1. VOClBr [Imm2, no. 44], sheet, 1 monolayer: PBE+D3(BJ) near-Fermi-level density of states (DOS, window half-width ≈ 0.2 eV) 0.343 states/eV per atom, spin polarization P close to the Fermi level 99.96 %, largest local magnetic moment (spin contribution) 1.056 μB
2. ZrFePdSi₂(100) [I4̄m2, no. 119], t_film = 7.7 Å: PBE+rVV10L (remark: doubtful: it includes the strain energy of another functional's geometry) surface energy σ 2.3 J m-2
3. SiSeS [Ima2, no. 46]: DFT (LDA) V/N 25 Å³ per atom
4. ordered Sb₂Se₁.₅Te₁.₅ [P1̄, no. 2]: PET-OMAD-S (machine-learned potential) lowest zone-center optical phonon frequency (negative if imaginary) 37.81 cm⁻¹
5. Al₆PSb₃As₂ [Pm, no. 6]: DFT-r2SCAN me* 0.21 m_e
6. HfZrTiGeO₈ [I4̄, no. 82]: WC theoretical largest spacing between adjacent energy levels near the Fermi level 3.183 eV, theoretical energy of the lowest unoccupied state relative to the highest occupied state 3.183 eV
7. ordered ZnSe₀.₅S₀.₅ [P2, no. 3]: MACE-MPA-0 (machine-learned potential) frequency of the highest optical mode at Γ in the computed cell 285.4 cm⁻¹
8. Cd4ZnSe4S [Cm]: Stillinger-Weber (force field) compression modulus 59 GPa
9. SnGeSi [P3m1, no. 156], germanium-site indium (next to 1 Ge and 3 Sn), 1 in every 8 substituted: DFT-PBE substitutional energy 0.6 eV
10. ordered Sn₀.₅Ge₀.₂₅Si₀.₂₅ [R3m, no. 160]: DFT-PBE formation energy 0.1 eV per atom
11. Ru₂FeSn [Fm3̄m, no. 225], neutral iron on the tin site, 32-atom cell, chemical potentials of the pure elements: AM05 (remark: doubtful: it includes the strain energy of another functional's geometry) energy of formation 1.3 eV
12. ordered Zn₀.₂₅Cd₀.₇₅S [P4̄3m, no. 215]: MACE-MPA-0 (machine-learned potential) V/N 25 Å³ per atom
13. WMo₂Si₆(001) [C222, no. 21], t_film = 19.7 Å: DFT-r2SCAN theoretical band gap Eg 0.0 eV
14. 6R-calcium disilicide [R3̄m, no. 166], silicon-site aluminum (site 1 of 2), 1 in every 16 substituted: DFT-r2SCAN near-Fermi-level density of states (DOS, window half-width ≈ 0.4 eV) 0.157 states/eV per atom
15. YTaO₄ (yttrium tantalate) [P2₁, no. 4]: DFT (LDA) harmonic mean of the directional hole effective masses 1.873 m_e
16. CrBr₃ (chromium tribromide) [R3̄, no. 148], sheet, thickness of 2 layers: DFT (LDA) EA 5.1 eV
17. ordered Hf₀.₅Zr₀.₅O₂ [Pc, no. 7], neutral oxygen vacancy (site 2 of 4), 24-atom cell, chemical potentials of the pure elements: MACE-MPA-0 (machine-learned potential) energy of formation 6.2 eV
18. Hf₂RuNi [P4/mmm, no. 123]: RPBE near-Fermi-level density of states (DOS, window half-width ≈ 0.2 eV) 0.725 states/eV per atom
19. HfNbS₄ [P2/m, no. 10]: DFT-PBE (remark: doubtful: it includes the strain energy of another functional's geometry) formation energy -1.3 eV per atom
20. Al4As3Bi [P3m1], neutral As vacancy (site 1 of 3), 32-atom cell: SCAN (remark: doubtful) net spin magnetisation per cell 0.425 μB, largest local magnetic moment (spin contribution) 0.055 μB
21. rutile ZnF2 [P42/mnm]: SevenNet-0 (machine-learned potential) formation energy -2.3 eV per atom [measured: formation enthalpy -764 kJ/mol, or -2.64 eV/atom (298 K)]
22. ordered W₀.₅Mo₀.₅Se₂ [Pmmn, no. 59], sheet, thickness of 2 layers: r2SCAN+D3(BJ) cleaving energy 0.5 J m-2
23. orthorhombic yttrium nickelate perovskite: DFT-r2SCAN largest local magnetic moment (spin contribution) 0.963 μB [measured: YNiO3 (monoclinic perovskite, P21/c): ordered moment 1.4 μB (for Ni, Ni2+ site of charge-disproportionated structure)]
24. ordered GaSe₀.₈₇₅S₀.₁₂₅ [Cm, no. 8], sheet, thickness of 2 layers: HSE06@PBE (remark: doubtful) EA 3.7 eV
25. ZrTiVN₃(112̄0) [P3m1, no. 156], t_film = 6.1 Å: DFT-r2SCAN work function 3.0 eV
26. Fe [Fm-3m], (111) surface, 9.8 Å film: DFT (LDA) (remark: doubtful) work function 5.5 eV [measured: Fe (bcc, Im-3m): work function 4.81 eV (single crystal, (111) face, photoemission)]
27. InI [Cmcm], (100) surface, 4.7 Å film: DFT-PBEsol theoretical band gap Eg 1.7 eV
28. PbCdI4 [R-3m], neutral I vacancy (next to 3 Cd), 24-atom cell, from the pure elements: PET-OMat-S+D3(BJ) (machine-learned potential) energy of formation 2.7 eV
29. ordered W₀.₂₅Mo₀.₇₅Se₂ [P6̄m2, no. 187], molybdenum-site scandium (site 2 of 2), 1 in every 9 substituted: PBE+D3(BJ) unit-cell edge length a 3.311 Å, unit-cell parameter c 25.22 Å, ⟨dNN⟩ (dopant site, 6-fold coordination) 2.618 Å, atomic volume change ΔΩ/Ω0 1.208 %
30. cooperite (platinum(II) sulfide), neutral copper at an interstitial site, (001) biaxial strain ε = -1%, 32-atom cell, Pt-rich limit: DFT-PBEsol energy of formation 1.5 eV
31. pyrite-type platinum diantimonide: DFT (LDA) (remark: doubtful: it includes the strain energy of another functional's geometry) formation energy -0.5 eV per atom [measured: formation enthalpy -159.6 kJ/mol (powder, high-temperature direct synthesis calorimetry)]
32. ScCoSn [Fmmm, no. 69], cobalt-site nickel, 25% Ni substitution: revPBE near-Fermi-level density of states (DOS, window half-width ≈ 0.4 eV) 0.983 states/eV per atom, net spin magnetisation per cell 0.001 μB, largest local magnetic moment (spin contribution) 0.002 μB